DFT results

PBEsol run on YTiCdSi₂ [P3m1, trigonal] finished: V/N = 20.6 Å3/atom
PET-MAD-S 1.6 (machine-learned potential) run on In₂GaB₂AlAs₆ [Cm, monoclinic] finished: V/N = 21.0 Å3/atom
PET-OMAD-S (machine-learned potential) run on PtNiSi₂ [Pmn2₁, orthorhombic] finished: V/N = 13.4 Å3/atom
r²SCAN+rVV10 run on Hf₆CoNi₃Si₆ [Cm, monoclinic] finished: V/N = 14.9 Å3/atom
r²SCAN run on Ga₄AlP₂As₃ [I-4m2, tetragonal] finished: V/N = 21.7 Å3/atom
LDA run on fluorite-type magnesium fluoride finished: V/N = 9.7 Å3/atom [measured: MgF2 (P42/mnm): volume 10.88 Å³/atom (diffraction)]
PBEsol run on InAl₄As₃Sb₂ [Cm, monoclinic] finished: V/N = 26.5 Å3/atom
LDA run on WTeMo2O12 [Imm2] finished: V/N = 13.4 Å3/atom
PBEsol run on TiCo₂Al [P4/mmm, tetragonal] finished: V/N = 12.0 Å3/atom
PBE run on Nb₂WTaMo [Amm2, orthorhombic] finished: V/N = 17.1 Å3/atom
PBEsol run on Nb₂Cd₃SbP₃ [R3m, rhombohedral] finished: V/N = 22.8 Å3/atom
PBEsol run on Ba₃SrZr₂O₈ [Amm2, orthorhombic] finished: V/N = 16.3 Å3/atom
RPBE run on HfNbZr₂Ti₂N₆ [Amm2, orthorhombic] finished: V/N = 11.3 Å3/atom
rVV10 run on PbAs₂Se₂Te₂ [R-3m, rhombohedral] finished: V/N = 28.5 Å3/atom
PBE+D3(BJ) run on antimony tribromide [C2/m, monoclinic] finished: V/N = 33.9 Å3/atom [measured: SbBr3 (P212121): volume 34.39 Å³/atom (diffraction)]
PBE run on Ga₄AlAs₃Sb₂ [Cm, monoclinic] finished: V/N = 26.1 Å3/atom